{"formula": "RhAgSe2", "sg": "R3m", "xc": "DFT (PBEsol)", "average volume per atom [Å³ per atom]": 20.2}
{"formula": "tantalum disulfide (TaS2)", "sg": "R-3m", "case": "-0.8% axial strain in the [1-100] direction", "experiment": "unstrained TaS2 (Fmm2): volume 35.06 Å³/atom (diffraction)", "xc": "DFT-LDA", "average volume per atom [Å³ per atom]": 18.4}
{"formula": "Cu2SnS2Te", "sg": "Imm2", "case": "at 12 GPa", "xc": "BEEF-vdW", "average volume per atom [Å³ per atom]": 20.4}
{"formula": "NiPSe", "sg": "Pmn21", "xc": "DFT-LDA", "average volume per atom [Å³ per atom]": 15.1}